Formula & Symmetry & Method & Calculated QP gap at the G0W0 level [eV] & lab value \\
\hline
MgCaSi & P4/nmm & derived from G₀W₀@r2SCAN & 0.61 & MgCaSi (Pnma): band gap 0.26 eV (photoemission) \\